Calculated properties

Compound  Symmetry  Case  Theory  Remark  Result  observed
Sc2SnTe4  C2/m  (100) surface  r2SCAN+rVV10  -  surface energy 0.23 J/m²  -
HoGaO3  Pnma, No. 62  -  Boltzmann equation in r2SCAN  -  share of the lattice thermal conductivity that is tunnelling between modes in r2SCAN at 300 K 7.24 %; ratio of the best direction's lattice thermal conductivity to the worst's at 300 K by the Boltzmann equation in r2SCAN 1.08; lattice thermal conductivity in its worst direction at 300 K by the Boltzmann equation in r2SCAN 6.68 W/(m K); mean width of the phonons, as a share of their frequency, in r2SCAN at 300 K 2.2 %; mean lattice thermal conductivity at 300 K by the Boltzmann equation in r2SCAN 6.98 W/(m K)  -
8H-SiC  P63mc  -  HSE  -  lattice thermal conductivity along a at 300 K by the Boltzmann equation in HSE06 432.98 W/(m K); lattice thermal conductivity along b at 300 K by the Boltzmann equation in HSE06 432.98 W/(m K); lattice thermal conductivity along c at 300 K by the Boltzmann equation in HSE06 286.96 W/(m K); free path beyond which half of the heat is carried at 300 K by the Boltzmann equation in HSE06 638.9 nm; mean lattice thermal conductivity with one isotope of each element at 300 K by the Boltzmann equation in HSE06 437.68 W/(m K); share of the heat-carrying phonons' scattering that is by four-phonon collisions at 300 K by the Boltzmann equation in HSE06 1.1 %  SiC (4H, P63mc): thermal conductivity 345 W/(m K) (single crystal, along c, 300 K, semi-insulating); SiC (α, P63mc): thermal conductivity 490 W/(m K) (in the basal plane)
(001)-oriented Mn3Al2B2 surface  P2/m, No. 10  -  r²SCAN  -  work function 4.22 eV  -
Ba4ZrNb9O18  I4/mmm, No. 139  -  r2SCAN, for the best-conducting or the mean polarisation  above a zero of ε1 at 0.86 eV that is too damped to count  energy of the lowest plasmon for the best-conducting or the mean polarisation 13.29 eV  -
Pb3TiO5  P2_1, No. 4  -  r2SCAN+rVV10  -  density 8.02 g/cm³; energy above competing phases 47 meV/atom; cohesive energy 5.13 eV/atom  -
PmSe  Fm-3m, No. 225  -  Meep, on r2SCAN+rVV10  -  wire-grid extinction ratio at 365 nm 3.0 dB; wire-grid transmittance at 365 nm 81 %  -
ordered CdTe0.8S0.2  Imm2, No. 44  -  r2SCAN+rVV10  -  formation energy -0.55 eV per atom  -
Ti3SnO8  Cmmm, No. 65  -  r2SCANh  -  computed least direct gap 3.11 eV; computed band gap with spin-orbit coupling 3.11 eV; density 5.04 g/cm³; energy above competing phases 36 meV/atom  -
InGa2P3  Cc, No. 9  -  r2SCAN+rVV10  -  shear modulus 48 GPa; Young's modulus 121 GPa  -
Ti2VO4  Fdd2, No. 43  start: r²SCAN+U  DFT (r2SCAN+U)  -  band gap of the r2SCAN+U run from which G0W0 starts 0.45 eV  -
antifluorite lithia  -  -  HSE  -  electronic permittivity 2.69; lowest optical vibration at Γ 452 cm⁻¹; highest vibration at Γ, with the longitudinal shift 739 cm⁻¹  electronic permittivity 2.68 (infrared reflectivity)
beta-iron disilicide  -  -  r²SCAN  -  lattice thermal conductivity along a at 300 K by the Boltzmann equation in r2SCAN 26.59 W/(m K); lattice thermal conductivity along b at 300 K by the Boltzmann equation in r2SCAN 26.92 W/(m K); lattice thermal conductivity along c at 300 K by the Boltzmann equation in r2SCAN 27.23 W/(m K); free path beyond which half of the heat is carried at 300 K by the Boltzmann equation in r2SCAN 53.9 nm; mean lattice thermal conductivity with one isotope of each element at 300 K by the Boltzmann equation in r2SCAN 27.83 W/(m K); share of the heat-carrying phonons' scattering that is by four-phonon collisions at 300 K by the Boltzmann equation in r2SCAN 3.0 %  thermal conductivity 12.2 W/(m K) (polycrystal, 293 K), thermal conductivity 12 W/(m K) (ceramic, 293 K)
cubic dititanium carbide  -  -  r²SCAN  -  product of λ and the phonons' mean square energy in r2SCAN, with any correction for spin-orbit coupling 312 meV²; logarithmic mean energy of the phonons that couple in r2SCAN, with any correction for spin-orbit coupling 32.2 meV  -
Sc8Ni2Rh  C2/m, No. 12  -  r²SCAN  -  volume 19.7 Å³ per atom  -
Ga2V4O11  P-1, No. 2  -  r2SCAN+U, with HSE06's ε∞  -  highest vibration at Γ, with the longitudinal shift 924 cm⁻¹; static birefringence 2.43  -